Simulation summary

Zr3TaN2 (space group Cmcm), neutral O interstitial, 24-atom cell by HISS -> D(E) averaged from about 0.4 eV below to about 0.4 eV above EF 0.326 states/eV per atom
MgPdGa, (10-10) film, about 8 Å thick (on the ordered crystal's own axes), with Al for the outermost Ga by r2SCAN -> D(E) averaged from about 0.2 eV below to about 0.2 eV above EF 0.410 states/eV per atom
trigonal RbCsTeSe (space group No. 156), neutral missing Se atom (v_Se), 36 atoms per supercell, pure elements as reference by HSE06 (remark: doubtful: it includes the strain energy of another functional's geometry) -> formation energy 0.8 eV
cubic Fe3Ge(311) slab (space group No. 221), 4.3 Å slab by HSE06 (remark: doubtful: the cells may differ in a second way, such as a distortion that only some of them made, so their differences needn't come from the stated change) -> net spin moment 2.2 μ_B/atom
orthorhombic Al3Ga2N5 (space group No. 44) by HSE06 -> computed largest gap near EF 4.400 eV, computed ε(lowest unoccupied) − ε(highest occupied) 4.400 eV; vs experiment: Al3Ga2N5 (alloy, P63mc): band gap = 5.0 eV (film, 10 K, band-edge photoluminescence peak)
orthorhombic MoWS4 (space group No. 35), free-standing 2D crystal, N = 3 layers by optB88-vdW -> conduction band minimum below the vacuum level 4.3 eV
monoclinic Ti2Br4ICl (space group No. 6) by r2SCAN+D3(BJ) (remark: doubtful: the cell and its end members may not have kept one structure) -> energy of mixing ΔE_mix (reference states: TiBr2I and TiBr2Cl, both in space group Ama2) -8.839 meV atom⁻¹
KCdBiCl6 (space group P312), (11-20) surface, 10.4 Å film by r2SCAN -> nearest-neighbor distance averaged over all atoms 2.618 angstrom, distance between the top and bottom atomic planes of the slab 10.13 angstrom, shortest interatomic distance 2.405 angstrom